Simulation summary

With PBEsol, we obtain for cubic TiPbO3 (Pm-3m, cubic) (Pm-3m starting model) a calculated lowest direct band-gap energy E_dir of 1.561 eV. Calculations on Bi2Te2Se (R3m, rhombohedral) (ε_[1-100] = +1.6%, uniaxial) with GW (G₀W₀@PBEsol) yield a calculated lowest direct band-gap energy E_dir of 0.561 eV. In experiments on unstrained Bi2Te2Se (kawazulite, rhombohedral tetradymite-type, R-3m), the band gap is 0.3 eV (single crystal, 295 K, infrared reflectance with Kramers-Kronig analysis). Calculations on WIrO5 (Amm2, orthorhombic) ((001) biaxial strain, ε = +1.6%) with PBE yield a magnetization M of 0.00 μB/atom. With PBEsol, we obtain for a nanosheet of Ta4SeP an electronic DOS in a window of about ±0.2 eV centered on the Fermi energy of 0.400 states/eV per atom.